DFT results

Sc2HfIr3 (space group P4/mmm, No. 123); vdW-DF-cx; computed energy band gap 0.00 eV
PbGe3O8 (space group P2, No. 3); SCAN; computed energy band gap 1.21 eV
La4CoTe2 (space group I4/mmm, No. 139); r2SCAN+rVV10; computed energy band gap 0.00 eV
Mg3Zn2In (space group P4/mmm), (110) surface, 6.9 Å film; PBEsol+D3; computed energy band gap 0.00 eV
YPd2Sn (space group Fm-3m), (110) surface, 4.7 Å film; r2SCAN+SOC; computed energy band gap 0.00 eV; vs experiment: bulk YPd2Sn (D0_3 (BiF3 type), Fm-3m): band gap = 0 eV (a metal, no gap)
KLi2Sb, (010) surface slab, ~14 Å thick, indexed on the ordered crystal's axes; HISS+SOC; computed energy band gap 1.73 eV
MnCoGe (010) (space group Pnma, No. 62), 3.7 Å thin film; DFT (r2SCAN); computed energy band gap 0.00 eV
Hf3Nb2C3N2 (space group I4/mmm), (001) surface, 11.3 Å film; DFT (LDA); computed energy band gap 0.00 eV
MgHf2In3 (100) (space group Cmmm, No. 65), 4.2 Å thin film; hybrid DFT (HSE06); computed energy band gap 0.00 eV
CoPd, (10-10) surface slab, ~9 Å slab cut parallel to the {211} planes of the cubic parent structure; hybrid DFT (HSE06); computed energy band gap 0.00 eV
Cu2SiSe3 (010) (space group Cc, No. 9), 11.6 Å thin film; hybrid DFT (HSE06); computed energy band gap 1.14 eV
Sr2Sb2O4BrCl (space group Pm); HSE03; computed energy band gap 4.19 eV
HfPtNiIn (space group F-43m); PBEsol+DMFT; computed energy band gap 0.00 eV
Zn2OSe (110) (space group I-42d, No. 122), 7.2 Å thin film; HSE12; computed energy band gap 2.78 eV
CaNi2SiAs (space group I4mm), (100) surface, 6.0 Å film; DFT-PBEsol; computed energy band gap 0.00 eV
TiRh2, (010) surface slab, roughly 12 angstroms thick; HSE03; computed energy band gap 0.00 eV
Sr2Ag (space group Pnma), (001) surface, 11.1 Å film; HISS; computed energy band gap 0.00 eV
CoPtNi3Al3 (space group P4mm), (110) surface, 8.0 Å film; hybrid DFT (HSE06); computed energy band gap 0.00 eV
SrLaIr2Ge4 (010) (space group Amm2, No. 38), 11.0 Å thin film; r2SCAN+SOC; computed energy band gap 0.00 eV
ScHfRhCo (space group F-43m), (110) surface, 8.9 Å film; hybrid DFT (HSE06); computed energy band gap 0.00 eV
Hg2Zn3Se3STe (space group Pm, No. 6); hybrid DFT (HSE06); computed energy band gap 0.68 eV
InAsF6 (11-20) (space group R-3, No. 148), 15.2 Å thin film; HISS+SOC; computed energy band gap 5.27 eV
SnS (space group P212121), (010) surface, 8.9 Å film; HISS; computed energy band gap 1.84 eV; vs experiment: bulk SnS (orthorhombic (GeS-type, Pnma)): band gap = 1.16 eV (single crystal, 20 K, x-polarised optical absorption)
Ti3In (space group Fm-3m); DFT-PBEsol; computed energy band gap 0.00 eV